DFT results

Crystal; Symmetry; Case; Theory; Remark; Result; expt.
rock-salt calcium telluride; #225; under uniaxial strain of +2% in the [001] direction, other dimensions fixed; WC; -; calculated energy band gap 1.43 eV; unstrained CaTe (Fm-3m): optical gap 4.1 eV
bismuth ferrite; #160; -; PBEsol; -; net magnetic moment μ 0.64 Bohr magnetons per atom; BiFeO3 (perovskite): saturation moment per atom 0.01 μB (in a saturating field, 5 K, weak ferromagnetism of canted antiferromagnet, epitaxial film, SQUID magnetometry)
AlAs2Ga2N; #156; -; PET-MAD-S 1.6 (machine-learned potential); -; incompressibility 90 GPa; -
MgZn2O3; Imm2; -; mBJ; -; calculated min. direct gap 3.208 eV; MgZn2O3 (alloy, P63mc): band gap 3.99 eV (film, optical transmission)
Bi2HgSi; #156; external pressure of 6 GPa; revPBE; -; calculated energy band gap 0.00 eV; -
AsB4NP2; #38; -; GFN1-xTB (tight binding); -; me* 0.38 m₀; -
Bi2In5P3; #119; fixed In5P3Sb2 cell; PBEsol; -; "average nearest-neighbour interatomic distance 2.612 angstrom; average Bi-site bond length (4 nearest neighbors) 2.807 angstrom"; -
BrSbW; #187; -; PBE+D3(BJ); -; density of electronic states g(E) within roughly 0.2 eV on either side of the Fermi level 0.758 states/eV per atom; -
L12 Fe3Pt; #221; -; PBEsol; -; cell volume per atom 12.3 A^3/atom; volume 12.97 Å³/atom (diffraction)
Ba2O8TeW; #82; -; r2SCAN; doubtful; mh* (harmonic average over directions) 3.698 m₀; -
rock-salt zinc oxide; #225; biaxially strained by +1% in the (001) plane; PBE; -; "elastic strain energy 1.310 meV atom⁻¹; average in-plane normal stress (+ tensile, − compressive) 1.984 GPa"; -
AlO6Sb2Ti; #25; external pressure of 7.5 GPa; PBE; -; cell volume per atom 11.5 A^3/atom; -
HfN6WZr4; #6; -; MACE-MPA-0 (machine-learned potential); -; lowest q = 0 optical phonon frequency ν_opt (minus sign if imaginary) 65.60 cm-1; -
Sc5Al2P7; C2/m; -1% biaxial strain in the (010) plane; r2SCAN; -; "density of electronic states g(E) within roughly 0.4 eV on either side of the Fermi level 0.111 states/eV per atom; elastic strain energy 2.965 meV atom⁻¹; average in-plane normal stress (+ tensile, − compressive) -2.555 GPa"; -
FeGa2Mn; #123; -; PET-OMat-S (machine-learned potential); -; formation energy from the elements -0.10 eV atom⁻¹; -
Hg2Mg2SSeTe2; #25; -; PW91; -; formation energy from the elements -0.69 eV atom⁻¹; -
AgLiCl2; R-3m; -; PBEsol; -; me* 0.37 m₀; -
Zr2N2O; P21/m; started as P-1; PBE; -; E − E(P21/m) 0.00 meV atom⁻¹; -
AgK5S3; #189; biaxially strained by +1.5% in the (0001) plane; PBEsol; doubtful; "average high-frequency dielectric constant 4.010; static refractive index n(0) averaged over directions 2.002"; -
C2SiZr; #186; biaxially strained by +2% in the (0001) plane; HSE06; -; calculated energy band gap 1.63 eV; -
TaN; P-62m; -3% biaxial strain in the (0001) plane; revTPSS; -; "density of electronic states g(E) within roughly 0.2 eV on either side of the Fermi level 0.092 states/eV per atom; elastic strain energy 45.45 meV atom⁻¹; average in-plane normal stress (+ tensile, − compressive) -21.78 GPa"; -
Y3ScIn2N6; Pmmm; +2% biaxial strain in the (001) plane; r2SCAN; -; "longest N–X distance (X = first-shell neighbor) 2.447 angstrom; relative change in the (001) interplanar spacing -0.984 %"; -
cubic double perovskite MoO6Sr2Zn; -; uniaxial [001] strain of -1%; LDA; -; "elastic strain energy 0.715 meV atom⁻¹; σ_uniaxial (tensile > 0) -1.835 GPa"; -
AgCo; #156; in the ferromagnetic phase; LDA; -; "density of electronic states g(E) within roughly 0.2 eV on either side of the Fermi level 0.617 states/eV per atom; mean magnitude of the group velocity on the Fermi surface 4.506 10⁵ m/s; spin polarization ratio near the Fermi energy -48.30 %; largest local magnetic moment (spin contribution) 1.667 Bohr magnetons"; -
B3NiPd2; #63; uniaxial [010] strain of +1%; CHGNet 0.3.0 (machine-learned potential); -; cell volume per atom 9.9 A^3/atom; -
CdSn3O4; -; sheet, +2% uniaxial strain in its plane, at right angles to a shortest lattice vector; LDA; -; "elastic strain energy 3.128 meV atom⁻¹; σ2D (uniaxial, tensile positive) 1.269 N/m"; -
CdPb2Te3; #164; -; r2SCAN; -; incompressibility 46 GPa; -
indium antimonide-I; -; uniaxial [111] strain of +0.5%; PBE; -; calculated energy band gap 0.00 eV; unstrained InSb (sphalerite, F-43m): band gap 0.17 eV (300 K, direct)
CdSTe4; Pmn21; -; r2SCAN+rVV10; -; density of electronic states g(E) within roughly 0.4 eV on either side of the Fermi level 0.524 states/eV per atom; -
GeSiO4; Cmmm; -; r2SCAN; -; cell volume per atom 8.6 A^3/atom; -
NbP2Ta; #25; uniaxial [010] strain of +2%; PBEsol; -; "a 3.292 angstrom; cell length b 3.382 angstrom; lattice parameter c 11.22 angstrom; density 8.931 g/cm^3; average nearest-neighbour interatomic distance 2.518 angstrom; minimum distance from Nb to its nearest neighbors 2.513 angstrom"; -
AlInPSb; #160; biaxially strained by +1.5% in the (0001) plane; LDA; -; "density of electronic states g(E) within roughly 0.2 eV on either side of the Fermi level 0.054 states/eV per atom; elastic strain energy 4.081 meV atom⁻¹; average in-plane normal stress (+ tensile, − compressive) 1.670 GPa"; -